[HSE] RhNiCu2 (Fm-3m): magnetic moment = 0.38 μB/atom
[r2SCAN+D3(BJ)-ATM] BrFOSn₂ (#67), [010]–[001] shear strain: +3.6%: lowest optical phonon at the zone centre (negative if imaginary) = 51.06 cm⁻¹, mean electronic relative permittivity = 5.625, long-wavelength refractive index (mean over directions) = 2.372
[HSE] zinc silicate phase III, [001]–[010] shear strain: +1.5% (remark: without LO-TO splitting): highest zone-center phonon = 1035 cm-1
[HSE] Ag2SiTe3 (C2/c): volume = 32.0 Å³/atom
[SevenNet-0 (machine-learned potential)] ordered Zr₀.₅Ti₀.₅Fe₂ (#216): longitudinal speed of sound in a polycrystal = 5.620 km/s, transverse speed of sound in a polycrystal = 2.693 km/s, elastic Debye temperature = 375.6 K
[MACE-MPA-0 (machine-learned potential)] NPtTi₃ (#221) (remark: without LO-TO splitting): highest zone-center phonon = 453 cm-1
[GGA-PBEsol] GdInPd₂ (#225), +1% (001) biaxial strain: volume = 19.2 Å³/atom [expt.: unstrained GdInPd2 (Fm-3m): volume 19.27 Å³/atom (diffraction)]
[DFT-LDA] LiTaIrAl (F-43m): formation energy = -0.69 eV/atom